Simulation summary

According to AM05, CrNbCSi (space group #160) has a magnetization M of 0.1 Bohr magnetons per atom.
According to PW91, Sr2HfRuO6 (space group #87) (under biaxial strain of +2% in the (100) plane) has a magnetization M of 0.2 Bohr magnetons per atom.
At the PBE+rVV10L level, a two-dimensional crystal of iron thiogallate (remark: not the ground state) shows a magnetization M of 0.5 Bohr magnetons per atom.
According to r2SCAN meta-GGA, V2RhO5 (space group #63) has a magnetization M of 0.4 Bohr magnetons per atom.
According to DFT (PBE), VFePt3Ni3 (space group #115) has a magnetization M of 0.7 Bohr magnetons per atom.
According to rev-vdW-DF2, pyrochroite H2MnO2 (space group P-3m1) (remark: not the ground state) has a magnetization M of 1.0 Bohr magnetons per atom.
At the DFT (PBE) level, PtCo3Si4 (space group #38) (applied [100]–[001] shear of +3.38%) shows a magnetization M of 0.2 Bohr magnetons per atom.
According to r2SCAN meta-GGA, Cs2TlVO4 (space group #11) has a magnetization M of 0.0 Bohr magnetons per atom.
According to r2SCAN+D3(BJ), NbReS2Se2 (space group #187) has a magnetization M of 0.1 Bohr magnetons per atom.
According to HSE03, Ge2VSbS5 (space group #156) has a magnetization M of 0.2 Bohr magnetons per atom.
At the DFT (PBE) level, LuLa6Ni3 (space group P63mc) shows a magnetization M of 0.0 Bohr magnetons per atom.
At the r2SCAN meta-GGA level, CsCeO2 (space group #123) (ε_[001] = +1%, uniaxial) (remark: doubtful: the run may have ended in a false, metastable or unconverged electronic or spin state) shows a magnetization M of 0.1 Bohr magnetons per atom.
In experiments on unstrained BaRuO3 (3C cubic perovskite, Pm-3m), the saturation moment per atom is 0.16 μB. At the HSEsol level, barium ruthenium trioxide (space group #74) (lattice parameters set to SrRuO3 values) shows a magnetization M of 0.4 Bohr magnetons per atom.
At the DFT (PBE) level, Hf2Cr3Si (space group #194) shows a magnetization M of 0.0 Bohr magnetons per atom.
According to DFT (PBEsol), Sb2RuAlO6 (space group #12) (at p = 6 GPa) has a magnetization M of 0.1 Bohr magnetons per atom.
According to DFT (PBEsol), La2ZnVO6 (space group #123) has a magnetization M of 0.1 Bohr magnetons per atom.
According to DFT (PBEsol), Mn3AuZn2 (space group #65) has a magnetization M of 1.6 Bohr magnetons per atom.
At the DFT (PBEsol) level, CoIrNi2CuAl5 (space group Pm) shows a magnetization M of 0.0 Bohr magnetons per atom.
According to PBE+U, Ba2Eu2Al5 (space group #194) has a magnetization M of 1.7 Bohr magnetons per atom.
At the DFT (PBE) level, manganese monoselenide (space group #26) (ε_[100] = -2%, uniaxial) shows a magnetization M of 0.0 Bohr magnetons per atom.
At the r2SCAN meta-GGA level, Na2MnCl4 (space group Pbam) (spins ferromagnetic) shows a magnetization M of 0.7 Bohr magnetons per atom.
Measurements on MnPt3 (Pm-3m) find a net moment of 1.01 μB/atom (give or take 0.08, on a bulk sample). According to r2SCAN meta-GGA, L12 MnPt3 (space group Pm-3m) (at 12 GPa) has a magnetization M of 1.1 Bohr magnetons per atom.
According to DFT (PBEsol), Li2VFeS4 (space group #12) has a magnetization M of 0.2 Bohr magnetons per atom.
According to PBE+rVV10L+U, BaFeF4 (space group #36) (antiferromagnetic order between adjacent (001) planes) has a magnetization M of 0.0 Bohr magnetons per atom.
According to LAK, Fe2Mn (space group #139) (ε_[110] = -3%, uniaxial) has a magnetization M of 3.1 Bohr magnetons per atom.
At the HSE06 hybrid DFT level, a two-dimensional crystal of NiClI shows a magnetization M of 0.7 Bohr magnetons per atom.
At the DFT (PBEsol) level, LiFeF3 (space group #36) shows a magnetization M of 0.0 Bohr magnetons per atom.
At the WC level, MnP-type FeP (space group Pnma) (+3% biaxial strain in the (010) plane) shows a magnetization M of 0.0 Bohr magnetons per atom.
According to WC, manganese distannide (space group #140) (under biaxial strain of -1.5% in the (100) plane) has a magnetization M of 0.7 Bohr magnetons per atom.
At the DFT-LDA level, Li7Mn4RhO12 (space group #5) shows a magnetization M of 0.6 Bohr magnetons per atom.
In the lab, unstrained Fe3RhN (Pm-3m) shows a saturation moment per atom of 1.66 μB (powder, saturation magnetisation). According to DFT-LDA, antiperovskite Fe3RhN (under biaxial strain of +0.5% in the (001) plane) has a magnetization M of 1.6 Bohr magnetons per atom.
At the PBE+D3(BJ) level, MoVS2Se2 (space group P3m1) shows a magnetization M of 0.1 Bohr magnetons per atom.